Simulation summary

SSn7Te6 [R-3m] by HSE06 hybrid DFT (remark: doubtful: the gap is so narrow that the bands may be crossed or inverted) → calculated Eg^dir 0.159 eV
AgTeTl [Cmcm] by M06-SX (remark: doubtful) → calculated Eg^dir 1.155 eV
hexagonal diamond silicon, (10-10) in-plane biaxial strain of -1.5% by GW (G₀W₀@r2SCAN) → calculated Eg^dir 1.608 eV; vs experimental value: unstrained Si (diamond, Fd-3m): smallest direct gap = 3.45 eV (single crystal, onset of direct transitions)
AgRbSe [P63/mmc], with the lattice vectors of KAgSe by HLE16 → calculated Eg^dir 1.738 eV
Al3O10Si2Y [Pnn2] by r2SCAN meta-GGA → calculated Eg^dir 5.348 eV
Ga6InSb7 [R3m] by revPBE0+SOC → calculated Eg^dir 0.817 eV
MgS4Zn3 [C2/m], with the lattice vectors of MgCd3S4 by LC-ωPBE → calculated Eg^dir 7.086 eV; vs experimental value: Zn0.75Mg0.25S (alloy, P63mc): band gap = 3.95 eV (film, 300 K, optical transmission)
CuOSeY [P4/nmm], 5 GPa by HSE06 hybrid DFT → calculated Eg^dir 2.654 eV; vs experimental value: CuOSeY (tetragonal, P4/nmm) at ambient pressure: optical gap = 2.58 eV (powder, direct, diffuse reflection)
GeI6RbSb [P312] by HSE06 hybrid DFT → calculated Eg^dir 3.056 eV
BaS3Sr2 [Immm] by evGW0@PBEsol → calculated Eg^dir 3.377 eV
HfMgN4TiZn [P2/m], (001) in-plane biaxial strain of +1.2% by r2SCAN meta-GGA → calculated Eg^dir 1.173 eV
AlAs3Ga3Sb [Amm2] by SCAN → calculated Eg^dir 0.441 eV